1. rhombohedral KIO3 (space group R3m): RPBE (remark: it relaxed far from the starting structure) a-axis lattice constant 6.492 Å, unit-cell parameter c 9.147 Å
2. kamiokite (Fe₂Mo₃O₈): r2SCAN+D3 (remark: D3 may have made this false) theoretical smallest direct band-gap energy Eg,dir 0.12 eV; vs lab value: band gap = 1.0 eV (polar hexagonal A2Mo3O8 (kamiokite type), single crystal, optical transmittance)
3. AgAuTe4 (space group P2/c): revPBE ΔEf -0.08 eV/atom
4. CsBiGeS4 (space group P21/c): HSEsol theoretical bandgap energy 2.63 eV; vs lab value: CsBiGeS4 (monoclinic): band gap = 2.28 eV
5. CeCoIn5 (space group P4/mmm): revTPSS average volume per atom 21.9 Å³/atom; vs lab value: volume = 22.80 Å³/atom (diffraction)
6. Zr5Sn3 (space group P63/mcm): vdW-DF-cx average volume per atom 22.2 Å³/atom
7. BaTi5O11 (space group P21/c): PBE0 ion-clamped dielectric constant 4.87
8. aluminate sodalite Ca₄Al₆WO₁₆ (space group I4̄3m): SCAN a-axis lattice constant 9.342 Å; vs lab value: a = 9.29 Å (diffraction)
9. InTe (space group Fm-3m): RPBE (remark: without LO-TO splitting) highest phonon wavenumber at q = 0 (without LO–TO splitting) 68 cm-1
10. fergusonite SmNbO₄: HSEsol ion-clamped dielectric constant 4.31
11. orpiment (As₂S₃): BLYP ΔEf -0.14 eV/atom; vs lab value: formation enthalpy = -92 kJ/mol (with the value derived for the crystal, at 298 K, by fluorine combustion calorimetry)
12. chalcopyrite CuInTe₂: revTPSS average volume per atom 30.0 Å³/atom; vs lab value: volume = 29.33 Å³/atom (diffraction)
13. CsHoZnTe₃ (space group Cmcm), geometry optimized at the r²SCAN+rVV10 level: CAM-B3LYP (remark: 4f levels left out) theoretical smallest direct band-gap energy Eg,dir 4.61 eV; vs lab value: band gap = 2.12 eV (approximate value)
14. CsDyCdSe₃ (space group Cmcm): PBEsol average volume per atom 30.5 Å³/atom; vs lab value: volume = 31.00 Å³/atom (153 K, diffraction)
15. CrB-type ZrNi: revTPSS average volume per atom 16.3 Å³/atom; vs lab value: volume = 16.65 Å³/atom (diffraction)
16. PbB₄O₇ (space group Pmn2₁): B3LYP average volume per atom 8.8 Å³/atom; vs lab value: volume = 8.58 Å³/atom (293 K, diffraction)
17. Ca2Ta2O7 (space group C2): r2SCAN+D4 theoretical bandgap energy 3.85 eV
18. L12 YPd₃: r2SCAN a-axis lattice constant 4.095 Å; vs lab value: a = 4.061 Å (diffraction)
19. monoclinic ZnAs₂: BEEF-vdW average volume per atom 24.8 Å³/atom; vs lab value: volume = 23.29 Å³/atom (diffraction)
20. B2 ScAg: LDA a-axis lattice constant 3.339 Å; vs lab value: a = 3.412 Å (diffraction)
21. Fe2GeO4 (space group Fd-3m): vdW-DF2 a-axis lattice constant 8.626 Å; vs lab value: a = 8.411 Å (spinel)
22. EuCdGeSe₄ (space group Ama2): r2SCAN ΔEf -1.03 eV/atom
23. γ-AgI, geometry optimized at the r²SCAN+rVV10 level: r2SCAN+rVV10 with independent particles and HSE06's gap, where absorption reaches 1 per μm theoretical optical gap 2.52 eV; vs lab value: band gap = 2.8 eV (zincblende)
24. orthorhombic CuGeO₃ (space group Pmma): r2SCANh theoretical smallest direct band-gap energy Eg,dir 3.58 eV; vs lab value: CuGeO3 (dehydrated dioptase type, R-3): band gap = 3.47 eV (powder, 300 K, UV-VIS reflectance)
25. Cu₃SbSe₃ (space group Pnma): r2SCAN-L a-axis lattice constant 8.033 Å, b 10.541 Å, unit-cell parameter c 6.988 Å; vs lab value: a = 7.981, b = 10.604, c = 6.834 Å (powder, X-ray diffraction, on the paper's own axes)
26. rock-salt ZrN (space group Fm3̄m): PBE+D3 C33 578 GPa, C44 120 GPa, C66 120 GPa; vs lab value: C44 = 138 GPa (rock salt)
27. monoclinic Ga₂S₃ (space group Cc): LAK a-axis lattice constant 11.391 Å, b 6.516 Å, unit-cell parameter c 7.153 Å, lattice parameter β 121.25 °; vs lab value: a = 11.117 Å (monoclinic ordered metal-deficient zinc blende, Cc setting, powder XRD, on the paper's own axes)
28. CePt (space group Cmcm): PBE+D3 net magnetic moment μ 0.24 μ_B/atom
29. zinc-blende AlP (space group F4̄3m): RPBE average volume per atom 21.3 Å³/atom
30. LiBa₄Ga₅Se₁₂ (space group P4̄2₁c), geometry optimized at the r²SCAN+rVV10 level: HSE06 theoretical smallest direct band-gap energy Eg,dir 2.93 eV
31. jadarite NaLiHSiB₃O₈: PBEsol average volume per atom 9.9 Å³/atom; vs lab value: volume = 9.90 Å³/atom (298 K, diffraction)
32. zinc-blende GaSb (space group F-43m): HSE06+D3 highest Γ phonon frequency (with NAC) 247 cm-1, LO phonon frequency at Γ 247 cm-1; vs lab value: zone-centre LO phonon = 28.8 meV (zincblende, 300 K)